Simulation summary

Crystal  Space group  Case  Method  Remark  Result  expt.
KLaSn2O6  #123  -  PBE+D3  -  directional harmonic mean hole mass ⟨1/mh*⟩⁻¹ 1.775 m0  -
VTiCN  #160  -  SCAN  doubtful: it includes the strain energy of another functional's geometry  ΔEf -1.2 eV/atom  -
WCrN  #129  -1% [110] uniaxial strain  DFT (PBE)  -  mean ε_trans 0.237 %  -
PbAlSiH  #156  -  rVV10  -  lowest Γ-point phonon frequency excluding acoustic modes (imaginary reported as negative) -53.28 cm-1  -
PbSbO3  #221  -  DFT (r2SCAN)  -  D(E) averaged from about 0.2 eV below to about 0.2 eV above EF 0.143 states/eV per atom  -
AlGa3N4  #156  -0.75% [11-20] uniaxial strain  DFT (r2SCAN)  -  calculated min. direct gap 2.782 eV  AlGa3N4 (alloy, P63mc): band gap 3.95 eV (film, 106 nm, 300 K, spectroscopic ellipsometry)
Na3AsSe3  #198  (001) biaxial strain, ε = +2.4%  DFT-LDA  doubtful  electron band mass 1.69 m0  -
TiVO4  #65  (100) biaxial strain, ε∥ = +1.5%, ε⊥ = 0  DFT (PBE)  -  average nearest-neighbor distance 1.953 Å; shortest O–neighbor distance in the first coordination shell 1.950 Å; maximum first-shell bond length around oxygen 2.062 Å  -
PbSnAs2  #160  -  r²SCAN+D3(BJ)  -  calculated Eg 0.4 eV  -
Cs2RbI3  #139  +1.5% [001] uniaxial strain  DFT (PBEsol)  -  mean ε_trans -0.140 %  -
HfV2O6  C222  spins ferromagnetic  DFT (PBE)  -  volume 21 Å³ per atom  -
Ga3AlN3Sb  #25  -  DFT (PBEsol)  -  volume 15 Å³ per atom  -
L10 NiFe  #123  under 1.5 GPa pressure  DFT (PBE)  -  total magnetic moment per atom 1.6 μ_B/atom  NiFe (alloy, Fm-3m) at ambient pressure: saturation moment per atom 1.64 μB (magnetic induction)
Sc2O2Se  #139  -  MACE-MPA-0 (machine-learned potential)  without LO-TO splitting  top zone-centre optical mode 533 cm-1  -
SrAl2HfO6  Imm2  -  DFT (r2SCAN)  -  calculated Eg 4.6 eV  -
Si2GeO6  C222  +2% biaxial strain in the (010) plane, other dimensions held  DFT (r2SCAN)  -  calculated min. direct gap 5.177 eV  -